Calculated properties

Within G0W0 with spin-orbit coupling, Sr16TiSn15O48 (space group I4/m) is found to have a calculated E_gap of 4.3 eV. Within hybrid DFT (HSE06), Sr2Ti3O8 (space group C2/m) is found to have a calculated E_gap of 4.5 eV. Within HSE06+D3, Er2SiI2 (space group R-3m) (remark: 4f levels left out) is found to have a calculated E_gap of 0.3 eV. RaB2O4 (space group Pbcn) was studied in hybrid DFT (HSE06), where its calculated E_gap equals 6.0 eV. Sc17Ir6ReO36 (space group P1, no. 1) was studied in hybrid DFT (HSE06), where its calculated E_gap equals 1.8 eV. chalcopyrite silver indium diselenide was studied in DD-RSH-CAM with spin-orbit coupling, where its calculated E_gap equals 1.2 eV. As measured, AgInSe2 (I-42d) has a band gap of 1.24 eV (chalcopyrite, 300 K). palladium pyrophosphate (space group C2/c, no. 15) was studied in hybrid DFT (HSE06), where its calculated E_gap equals 2.9 eV. Within hybrid DFT (HSE06), B1 yttrium antimonide is found to have a calculated E_gap of 0.0 eV. Cd5Te4S (space group P3m1, no. 156) was studied in G0W0 with spin-orbit coupling, where its calculated E_gap equals 1.0 eV. Sc2SiAs (space group Cmcm, no. 63) was studied in DFT (r2SCAN), where its calculated E_gap equals 0.0 eV. Within hybrid DFT (HSE06), Rb2Pb4O7 (space group P-1, no. 2) is found to have a calculated E_gap of 1.9 eV. Zr5Ge2As2 (space group Cmce, no. 64) was studied in DFT (r2SCAN), where its calculated E_gap equals 0.0 eV. TlSe-type thallium indium ditelluride was studied in hybrid DFT (HSE06), where its calculated E_gap equals 0.9 eV. Experimentally, it has a band gap of 0.86 eV (indirect). In2AlSb3 (space group I-4m2, no. 119) was studied in hybrid DFT (HSE06), where its calculated E_gap equals 0.9 eV. Al15Ge16O45(BO3) (space group P3) was studied in hybrid DFT (HSE06), where its calculated E_gap equals 4.9 eV. Within r2SCAN+rVV10, SnIrSe (space group P2_1/c, no. 14) is found to have a calculated E_gap of 0.4 eV. Within DFT (r2SCAN), PbSnTe2 (space group P4/mmm, no. 123) is found to have a calculated E_gap of 0.2 eV. Within an optimally tuned hybrid with spin-orbit coupling, MgZn3O4 (space group Cm) is found to have a calculated E_gap of 4.2 eV. Experiment gives Mg0.25Zn0.75O (alloy, wurtzite, P63mc) a band gap of 3.8 eV (film, 300 K, optical absorption). Within DFT (r2SCAN), Li5Cu2Ni3O10 (space group P-1, no. 2) is found to have a calculated E_gap of 0.7 eV. CaNb3O6 (space group Immm, no. 71) was studied in DFT (r2SCAN), where its calculated E_gap equals 0.2 eV. Within hybrid DFT (HSE06), MnGe2I6 (space group P-31m, no. 162) is found to have a calculated E_gap of 3.0 eV. Na2VO3 (space group C2/m, no. 12) was studied in hybrid DFT (HSE06), where its calculated E_gap equals 3.0 eV. MgCr2F12 (space group P-1) was studied in hybrid DFT (HSE06), where its calculated E_gap equals 2.8 eV. Pd6CuSb (space group C2/m) was studied in DFT (r2SCAN), where its calculated E_gap equals 0.0 eV. TaAsO4 (space group Pnna, no. 52) was studied in hybrid DFT (HSE06), where its calculated E_gap equals 4.3 eV. Within r2SCAN+rVV10, Mg3TeSe2 (space group Cc, no. 9) is found to have a calculated E_gap of 3.0 eV. Within GW (G0W0@r2SCAN), In2GeTe (space group I-42d) (start: r²SCAN) is found to have a calculated E_gap of 0.4 eV. Na2PtS2 (space group Cmc21) was studied in HSE06+D3, where its calculated E_gap equals 2.3 eV. Within hybrid DFT (HSE06), YGaTe3 (space group Cmc21) is found to have a calculated E_gap of 1.0 eV. Within r2SCANh, MgMo2O4 (space group Fd-3m, no. 227) is found to have a calculated E_gap of 2.5 eV. strontium metaborate (space group Pbcn, no. 60) was studied in hybrid DFT (HSE06), where its calculated E_gap equals 6.7 eV. LiNiNbO4 (space group P4_322, no. 95) was studied in r2SCAN+U, where its calculated E_gap equals 3.6 eV.